AgAuAl₂O₄ (#166) was studied in DFT (r2SCAN), where its G-modulus equals 68 GPa and its Young's modulus (Y) equals 182 GPa.
Within r²SCAN+rVV10, the (2 0 1̄) surface of Rh₂IrS₄ (#12) is found to have a surface energy γ of 0.61 J/m^2.
Within r²SCAN+rVV10, CuNbW₂Se₆ (#193) is found to have a crystal density of 8.60 g/cm³, an energy above the convex hull of competing phases of 66 meV per atom and a cohesive energy of the solid of 5.00 eV per atom.
Within r²SCAN+rVV10, LaC₆ (#194) is found to have a G-modulus of 120 GPa and a Young's modulus (Y) of 298 GPa.
Within DFT (r2SCAN), NiSc₆S₆ (#148) is found to have an E_f of -1.88 eV per atom.
LiNb14O15 (Pmmm) was studied in DFT (r2SCAN), where its magnetic moment equals 0.00 Bohr magnetons per atom.
In experiments on CuTaO3 (R-3c), the band gap is 2.23 eV (powder, diffuse reflectance). Within hybrid DFT (HSE06), CuTaO3 (Pnma) is found to have a calculated E_gap of 2.14 eV.
SnGeTeS (#186) was studied in DFT (r2SCAN), where its magnetic moment equals 0.00 Bohr magnetons per atom.
Cu₂MgGeTe₄ (#82) was studied in HSE06 with spin-orbit coupling, where its ΔE_g (smallest vertical gap minus band gap, HSE06 with SOC) equals 0.13 eV and its spin–orbit lowering of the HSE06 gap E_g equals 0.22 eV.
Zr₂Co₂Ga₃Al₇ (#35) was studied in DFT (r2SCAN), where its volume per atom equals 15.8 Å^3/atom.
Within DFT (r2SCAN), Nd₃Pt₂ (#148) is found to have a crystal density of 10.31 g/cm³, an energy above the convex hull of competing phases of 10 meV per atom and a N(E_F) of 0.90 per eV per atom.
Within HSE06+D3, Ba₂FeS₄ (#62) is found to have a calculated smallest valence-to-conduction band separation at the same k-point of 0.70 eV, a crystal density of 4.43 g/cm³ and an energy above the convex hull of competing phases of 87 meV per atom.
Within hybrid DFT (HSE06), Zn₂Ti₃O₈ (#186) is found to have a calculated smallest valence-to-conduction band separation at the same k-point of 4.12 eV.
Ag₂BiCuAl₄O₁₂ (#71) was studied in DFT (r2SCAN), where its volume per atom equals 9.7 Å^3/atom.
Y₃Pd (#62) was studied in DFT (r2SCAN), where its magnetic moment equals 0.18 Bohr magnetons per atom.
The (3 1 2) surface of Pd₁₉Tl₅ (#47) was studied in DFT (r2SCAN) (remark: on (312), next to Pd), where its energy barrier for H₂O dissociation from the molecularly adsorbed state (r²SCAN) equals 1.05 eV, its r2SCAN activation energy for H₂O dissociation from the gas phase equals 0.67 eV, its adsorption energy ΔE_ads of H₂O dissociated into neighboring fragments, calculated with r2SCAN equals -0.27 eV and its r2SCAN saddle-point energy for H₂O dissociation equals 0.67 eV.
Within DFT (r2SCAN), LiYCo12Ni8AlB6 (F-43m) is found to have a magnetic moment of 0.64 Bohr magnetons per atom.
Within r²SCAN+rVV10, BaZrSe₃ (#62) is found to have a crystal density of 5.64 g/cm³, an energy above the convex hull of competing phases of -38 meV per atom and a cohesive energy of the solid of 5.21 eV per atom.
Within hybrid DFT (HSE06), SrLaPrCo₂ThO₈ (#8) (remark: 4f levels left out) is found to have a calculated E_gap of 3.02 eV.
BaCa₇Mn₁₅BeP₁₆ (#8) was studied in DFT (r2SCAN), where its magnetic moment equals 0.00 Bohr magnetons per atom.
Within DFT (r2SCAN), Mg3Ti2N4 (P-3m1) is found to have a crystal density of 3.76 g/cm³, an energy above the convex hull of competing phases of 35 meV per atom, a cohesive energy of the solid of 5.10 eV per atom and a N(E_F) of 0.18 per eV per atom.
The (10-10) surface of GaZr3N2 (P63/mmc) was studied in DFT (r2SCAN), where its vacuum work function equals 3.24 eV.
Experiment gives HfO2 (P21/c) a volume of 11.53 Å³/atom (diffraction). rutile HfO2 (P42/mnm) was studied in hybrid DFT (HSE06), where its volume per atom equals 12.6 Å^3/atom.
The (1 1 0) surface of Y₂Ge₅ (#71) was studied in DFT (r2SCAN), where its vacuum work function equals 3.81 eV.